Simulation summary

formula  symmetry  functional  result  expt.
TlGeI2Br  Pc  r2SCAN+rVV10  average volume per atom 37 Å³ per atom  -
ThSbSe  P4/nmm  DFT-r2SCAN  ρ_calc 8.90 g/cm³; energy relative to competing phases 35 meV/atom; E_coh per atom 5.12 eV/atom; N(E_F) 0.44 per eV per atom  -
NbTaK2O6  R3m  r2SCAN+rVV10  magnetization M 0.0 μB/atom  -
Na3BP2  C2/m  DD-RSH-CAM  calculated E_g^dir − E_g (DD-RSH-CAM) 0.30 eV  -
Al2Sn4O7  P-3m1  DFT-r2SCAN  average volume per atom 19 Å³ per atom  -
NaSbS2  P2/c  DFT-r2SCAN  ρ_calc 3.64 g/cm³; E_coh per atom 3.13 eV/atom  NaSbS2 (β, NaCl type, high-temperature modification, Fm-3m): density 3.6 g/cm³ (X-ray density)
SeOF2  Pca21  r2SCAN+rVV10  average volume per atom 16 Å³ per atom  volume 16.44 Å³/atom (diffraction)
Tl2(IO3)3  P-1  r2SCAN+rVV10  ρ_calc 6.54 g/cm³; energy relative to competing phases -12 meV/atom; E_coh per atom 3.02 eV/atom  -